We ran rev-vdW-DF2 on HfPdS₄ [P2/m, #10] and found that its cell volume per atom is 20.2 Å³/atom.
We ran DFT (PBEsol) on cubic perovskite calcium stannate [Pm3̄m, #221] and found that its Voigt–Reuss–Hill shear modulus is 87.77 GPa, its Hill Young's modulus EH is 223.0 GPa, its elastic constant C11 is 321.2 GPa, its elastic constant C12 is 82.33 GPa and its elastic constant C44 is 71.29 GPa. Experiment gives CaSnO3 (Pnma) a shear modulus of 89.3 GPa (powder, ultrasonic interferometry).
We ran DFT (PBEsol) on Ge₉Si [R3m, #160] ((0001)-plane biaxial strain: -1.5%, cell clamped out of plane) and found that its E(ε) − E(0) is 6.363 meV per atom and its average in-plane stress (tensile positive) is -2.962 GPa.
We ran MACE-MPA-0 (machine-learned potential) on Ni8GeSi7 [R3] and found that its enthalpy of formation is -0.42 eV/atom.
When ZrPtNi₂Si₄ [Pm, #6] is calculated with optB88-vdW (remark: doubtful: it includes the strain energy of another functional's geometry), the enthalpy of formation is -0.43 eV/atom.
When Mo₄Se₅S₃ [Cm, #8] is calculated with r²SCAN+D3(BJ), the cell volume per atom is 19.5 Å³/atom.
We ran HSEsol on VNbAs2Cl2 [P2/m] and found that its calculated VBM–CBM gap is 0.00 eV.
We ran r²SCAN+rVV10 on Sn₄SSeTe₂ [P2/m, #10] and found that its calculated VBM–CBM gap is 0.00 eV.
We ran PET-OMat-S (machine-learned potential) on ZrMoN₂ [R3̄m, #166] and found that its lowest Γ-point phonon frequency excluding acoustic modes (imaginary reported as negative) is 95.80 1/cm.
When Pb₂FeBiO₆ [P4/mmm, #123] (lattice fixed to that of Pb₂FeNbO₆) is calculated with DFT (PBE), the net magnetic moment μ is 0.38 μB per atom.
When HgGa₂As₂ [Cmmm, #65] is calculated with r2SCAN meta-GGA (remark: doubtful: the k-mesh, or the interpolation on it, may be too coarse), the D(E) averaged from about 0.2 eV below to about 0.2 eV above EF is 0.392 states/eV per atom.
We ran r2SCAN meta-GGA on HfAl [P4/mmm, #123] and found that its cell volume per atom is 18.5 Å³/atom.
When CoB [Pnma] is calculated with DFT (PBEsol), the a is 5.095 Å, the unit-cell parameter b is 3.054 Å, the cell length c is 3.891 Å, the ρ is 7.651 g cm⁻³, the mean nearest-neighbor separation is 1.956 Å and the minimum first-shell distance around B is 1.845 Å. Experimentally, it has a = 5.243, b = 3.037, c = 3.948 Å (diffraction, on the paper's own axes) and a density of 7.323 g/cm³ (X-ray).
When CdZnSe₂ [R3̄m, #166] is calculated with PET-OMat-S (machine-learned potential), the cell volume per atom is 21.5 Å³/atom.
When TaCo₃ [Pm3̄m, #221] (lattice fixed to that of TaRu₃) is calculated with PW91, the elastic constant C12 is 64.38 GPa, the elastic constant C44 is 78.64 GPa, the maximum local spin moment is 0.783 μ_B, the ν_VRH is 0.240, the polycrystalline longitudinal sound velocity is 3.924 km s⁻¹ and the polycrystalline transverse sound velocity is 2.295 km s⁻¹.
We ran PBE+D3(BJ) on InSbSe2Te [R3m] (-1% biaxial strain in the (0001) plane) and found that its cell volume per atom is 27.3 Å³/atom.
We ran DFT (PBEsol) on β-silicon nitride [P6₃/m, #176] ((0001)-plane biaxial strain: +0.75%) and found that its hole eff. mass (directional harmonic avg.) is 1.051 mₑ.
We ran AM05 on CdMnSSe [R3m, #160] (remark: not the ground state) and found that its cell volume per atom is 19.5 Å³/atom.
When CoNiGe₂ [Pmn2₁, #31] is calculated with BLYP, the D(E) averaged from about 0.2 eV below to about 0.2 eV above EF is 0.448 states/eV per atom.
We ran LAK on GaCrP [P6̄2m, #189] and found that its D(E) averaged from about 0.2 eV below to about 0.2 eV above EF is 0.513 states/eV per atom, its DOS spin polarization near EF is 4.40 % and its maximum local spin moment is 1.884 μ_B.
We ran DFT (PBE) on Ta₂V₃Mo₃ [Pmm2, #25] and found that its calculated VBM–CBM gap is 0.00 eV.
When Mg₃CdF₈ [Cmmm, #65] (+1.5% [100] uniaxial strain) is calculated with DFT (PBEsol), the electron band mass is 0.56 mₑ.
When In₂GaP₃ [I4̄m2, #119] is calculated with DFT (PBEsol), the cell volume per atom is 23.5 Å³/atom.
We ran DFT (PBEsol) on PdPtNi₆ [P4/mmm, #123] and found that its ρ is 11.69 g cm⁻³, its mean nearest-neighbor separation is 2.541 Å, its a is 3.594 Å, its cell length c is 7.188 Å and its avg. NN distance at the Pd site (12 neighbors) is 2.542 Å.